DFT results

- Sr$_2$HfFeO$_6$ [Fm-3m]: SevenNet-0 (machine-learned potential) lowest optical phonon frequency at Γ (imaginary shown as negative) -102.2 cm^-1
- Mg$_3$ZnO$_4$ [P-3m1], ordering with P-3m1 symmetry, 50% of pairs unlike: rigid-ion Morse (force field) energy relative to the P-6m2 ordering -0.011 meV/atom
- Pb$_4$As [I4/mmm]: MACE-MPA-0 (machine-learned potential) heat of formation 0.05 eV atom⁻¹
- InGaPAs [R3m]: PET-OMat-S (machine-learned potential) atomic volume 25.1 Å3/atom
- LaLuO3 [P3m1]: PBEsol (remark: doubtful) average electron effective mass 1.16 mₑ
- WTiSi$_2$ [Pm], uniaxial strain ∥ [100]: +1.6%: PBEsol density of states within about 0.4 eV of the Fermi energy 0.565 states/eV per atom, energy difference ΔE with respect to the unstrained lattice 3.891 meV/atom, uniaxial stress (tension positive) 5.507 GPa
- ZrGeSi2O8 [Cmm2]: MACE-MPA-0 (machine-learned potential) lowest optical phonon frequency at Γ (imaginary shown as negative) 93.45 cm^-1
- WMoS4 [P-6m2]: PBE0@PBE computed min. direct gap 2.781 eV [measured: WMoS4 (alloy, P63/mmc): smallest direct gap = 1.92 eV (80 K, reflectance)]
- InGa$_2$AlSb$_4$ [Pmm2]: r2SCAN average electron effective mass 0.04 mₑ
- MgZnGa$_4$O$_8$ [F-43m]: PBEsol average electron effective mass 0.26 mₑ
- ScNi$_3$ [Pm-3m]: LDA magnetization M 0.00 μB per atom
- Cd2ZnS3 [I-4m2]: r2SCAN computed energy gap 1.76 eV
- InBSb2 [P3m1]: PET-OMat-S (machine-learned potential) (remark: without LO-TO splitting) highest Γ-point phonon frequency 483 cm^-1
- ScBiRu$_2$O$_6$ [R3]: r2SCAN+rVV10 computed energy gap 0.00 eV
- PtMoSeTe$_3$, 2D sheet: PBEsol (remark: doubtful) WF 4.26 eV
- cubic strontium fluoride [Fm-3m], (110) in-plane biaxial strain of +1%, no out-of-plane cell relaxation: r2SCAN energy difference ΔE with respect to the unstrained lattice 1.730 meV/atom, mean in-plane normal stress in the tension-positive convention 1.628 GPa